[r²SCAN and r²SCAN+rVV10] Ag3TaSe2S2 (space group Cmm2, orthorhombic): n_a = 2.202, refractive index for light polarized along the b axis = 2.233, refractive index for light polarized along the c axis = 2.202
[r²SCAN and r²SCAN+rVV10] BaAu2SnSe4 (space group I222, orthorhombic): n_a = 2.941, refractive index for light polarized along the b axis = 2.720, refractive index for light polarized along the c axis = 2.507
[DFT-r2SCAN] AgAlSiSe4 (space group I-4, tetragonal): ordinary refractive index = 2.536, refractive index for light polarized along the c axis = 2.490
[DFT-r2SCAN] Pb2ZrTiO6 (space group P4mm, tetragonal): ordinary refractive index = 2.453, refractive index for light polarized along the c axis = 2.388; vs measured: PbZr0.5Ti0.5O3 (alloy, P4mm): refractive index = 2.54 (film, ellipsometry at 633 nm)
[DFT-r2SCAN] Y3MgAlS7 (space group P6_3, hexagonal): ordinary refractive index = 2.463, refractive index for light polarized along the c axis = 2.460
[DFT-r2SCAN] Pr(HCO2)3 (space group R3m, rhombohedral): ordinary refractive index = 1.712, refractive index for light polarized along the c axis = 1.696
[DFT-r2SCAN] CuZn2GaTe4 (space group I-42m, tetragonal): ordinary refractive index = 3.077, refractive index for light polarized along the c axis = 3.047
[DFT-r2SCAN] CaMo2O7 (space group P2_1, monoclinic): refractive index for light polarized along the b axis = 1.628, refractive index n for polarisation along θ = 53° from z, φ = 180° from x = 1.640, refractive index n for polarisation along θ = 37° from z, φ = 0° from x = 1.729